GGA-PBEsol predicts that cubic Zr$_3$Mo$_5$ (Im$\bar{3}$m) has a density of states within about 0.2 eV of the Fermi level of 1.202 states/eV per atom, a shear modulus (Hill average) of 36.43 GPa, a Young's modulus (Hill average) of 102.7 GPa, an elastic constant C11 of 277.7 GPa, an elastic constant C12 of 144.0 GPa and an elastic constant C44 of 23.68 GPa. HSE06@PBE predicts that Ag6AsPS6 (R3) (at 0.5 GPa) has a calculated band gap of 1.90 eV. PET-OMat-S (machine-learned potential) gives cubic Ge$_3$P$_4$ (P$\bar{4}$3m) a shear modulus (Hill average) of 39.77 GPa, a Young's modulus (Hill average) of 94.48 GPa, an elastic constant C11 of 86.11 GPa, an elastic constant C12 of 32.59 GPa, an elastic constant C44 of 51.88 GPa and a Poisson's ratio (Hill average) of 0.188. TM predicts that monoclinic InSnSb (Cm) has a density of states within about 0.4 eV of the Fermi level of 0.444 states/eV per atom. HSE06 hybrid DFT predicts that LaNi2TaO6 (R3) has an energy of formation of -2.52 eV per atom. r²SCAN+rVV10 predicts that rhombohedral ordered MoSe$_{1.5}$Te$_{0.5}$ (R3m) has a bulk modulus of 47 GPa. MACE-MPA-0 (machine-learned potential) predicts that orthorhombic Ru$_3$Cu (Pmm2) has a shear modulus (Hill average) of 113.1 GPa, a Young's modulus (Hill average) of 297.9 GPa, a Poisson's ratio (Hill average) of 0.317, a longitudinal speed of sound in a polycrystal of 6.086 km/s, a transverse speed of sound in a polycrystal of 3.153 km/s and an elastic Debye temperature of 442.6 K. HSE06 hybrid DFT predicts that triclinic Li$_2$SnI$_4$ (P$\bar{1}$) (ordered C2/m structure) has a calculated band gap of 2.51 eV. HSE06 hybrid DFT predicts that tetragonal Mg$_2$ZnBN$_3$ (I4/mmm) (remark: doubtful) has a calculated smallest direct gap of 1.006 eV. r2SCAN meta-GGA predicts that β-Nb$_2$C (P$\bar{3}$1m) (under an applied pressure of 9 GPa) has a lattice constant a of 5.369 Å, a lattice constant c of 4.891 Å, a density of 8.069 g/cm³, a mean distance to the nearest neighbour of 2.165 Å, a shortest distance from Nb to its first shell of neighbours of 2.163 Å and a longest distance from Nb to its first shell of neighbours of 2.182 Å. When Nb2C (hexagonal, P-31m) at ambient pressure is measured, a = 5.417, c = 4.972 Å. When Nb2C (β, hexagonal) at ambient pressure is measured, the density is 7.85 g/cm³ (X-ray density). rev-vdW-DF2 predicts that TaW3Se8 (Imm2) (+0.5% uniaxial strain along [100]) has a volume of 21.0 Å³ per atom. GGA-PBEsol predicts that hexagonal BaAuP (P$\bar{6}$m2) has a volume of 24.9 Å³ per atom. DD-r²SCANH gives tetradymite-type Bi$_2$Se$_2$Te (under biaxial strain of +4.5% in the (11$\bar{2}$0) plane) a calculated band gap of 1.19 eV. Experiment gives unstrained Bi2Se2Te (alloy, R-3m) a band gap of 0.25 eV (ARPES at 10-80 K). HSE06 hybrid DFT gives Pt3Ge (P63/mmc) (on the lattice of Ni3Ge) a calculated band gap of 0.00 eV. SevenNet-l3i5 (machine-learned potential) predicts that Sc2PtPdGa2 (P-6m2) has a bulk modulus of 117 GPa. r²SCAN+D3(BJ) gives rhombohedral La$_2$S$_2$Se (R$\bar{3}$m) an elastic constant C13 of 12.90 GPa, an elastic constant C33 of 25.72 GPa, an elastic constant C44 of 3.89 GPa and a Poisson's ratio (Hill average) of 0.326. vdW-DF3-opt2 predicts that trigonal Ca$_2$PdAu$_3$In$_2$ (P3m1) (remark: doubtful: it includes the strain energy of another functional's geometry) has an energy of formation of -0.65 eV per atom. HSE06+D3(BJ) predicts that monoclinic C$_6$At$_6$ (P2$_1$/c) has a calculated band gap of 1.21 eV. r²SCAN+D3(BJ) predicts that orthorhombic CaCdCu$_4$O$_6$ (Pmm2) has a density of states within about 0.4 eV of the Fermi level of 0.286 states/eV per atom. r2SCAN meta-GGA predicts that monoclinic CsPbCoH$_6$ (Cm) has a volume of 14.5 Å³ per atom. MS2 predicts that rhombohedral CaBi$_2$ZrO$_6$ (R3) has a median energy of the optical transitions of 6.098 eV. PET-OMAD-S (machine-learned potential) gives monoclinic YBiC$_3$N$_6$ (Cm) a lowest optical phonon at the zone centre (negative if imaginary) of 78.01 cm⁻¹. GGA-PBEsol predicts that monoclinic ordered Y$_3$Sc$_{0.5}$Ga$_{0.5}$N$_4$ (P2/m) (under biaxial strain of +3% in the (001) plane) has a volume of 13.9 Å³ per atom. MVS gives tetragonal Co$_2$WSi$_2$ (I4/mmm) a density of states within about 0.2 eV of the Fermi level of 0.761 states/eV per atom. GGA-PBEsol predicts that orthorhombic Nd$_2$Rh$_2$Al (Immm) (under an applied pressure of 5 GPa) has a net moment of 1.34 μB per atom. r2SCAN meta-GGA gives tetragonal Ti$_3$W$_2$Rh (I4/mmm) (I4/mmm ordered phase, 56% dissimilar pairs) (remark: doubtful) an energy relative to the P4/mmm order of 3.624 meV/atom. GGA-PBEsol gives tetragonal Pt$_8$Ge (I4/mmm) (in the Ru$_8$Ge lattice) a density of states within about 0.2 eV of the Fermi level of 0.857 states/eV per atom. GGA-PBEsol gives rhombohedral ordered Mg$_{0.2}$Cd$_{0.8}$Te (R3m) a volume of 34.1 Å³ per atom. r2SCAN meta-GGA predicts that Co4P4Se3S (R3) (+2% biaxial strain in the (11-20) plane) has a calculated smallest direct gap of 1.316 eV. r²SCAN+D3(BJ) predicts that SbSe2 (R-3m) has a volume of 26.7 Å³ per atom. PET-OMat-S (machine-learned potential) gives HfPdCu (I4mm) an energy of formation of -0.55 eV per atom. MS-PBEl gives rhombohedral Ti$_3$O (R32) (under an applied pressure of 8 GPa) a density of states within about 0.4 eV of the Fermi level of 0.649 states/eV per atom.